Computed values

Calculations on Mg2O(OH)2 (P-3m1, No. 164) with r2SCAN+D3 yield an atomic volume of 8.3 Å^3/atom.
Calculations on TiMnPd (P4/nmm) with r2SCAN yield an atomic volume of 15.3 Å^3/atom.
With r2SCAN, we obtain for K2SiSe3 (C2/m) an atomic volume of 31.2 Å^3/atom.
Calculations on Li2SiF6 (P312, No. 149) with r2SCAN yield an atomic volume of 9.7 Å^3/atom.
With r2SCAN+rVV10, we obtain for La3TiBi5 (P63/mcm, No. 193) an atomic volume of 29.5 Å^3/atom. Measurements on it find a volume of 29.26 Å³/atom (293 K, diffraction).
With HSE06, we obtain for calcite-type VBO3 (R-3c) an atomic volume of 8.9 Å^3/atom. Measurements on VBO3 (R-3c) find a volume of 8.64 Å³/atom (diffraction).
Calculations on RbMnFeS3 (C2/m, No. 12) with r2SCAN yield an atomic volume of 25.0 Å^3/atom.
With r2SCAN+rVV10, we obtain for AgGa2S3I (Cm, No. 8) an atomic volume of 24.2 Å^3/atom.
Calculations on NaLaHgF6 (P3) with r2SCAN+rVV10 yield an atomic volume of 13.2 Å^3/atom.
Calculations on Cs2MgPd2Se4 (Fmmm) with HSEsol yield an atomic volume of 29.7 Å^3/atom.
Calculations on Cs2PtCr2S4 (Fmmm, No. 69) with PBE yield an atomic volume of 28.1 Å^3/atom.
With r2SCAN, we obtain for L12 ScAl3 (Pm-3m) an atomic volume of 17.1 Å^3/atom.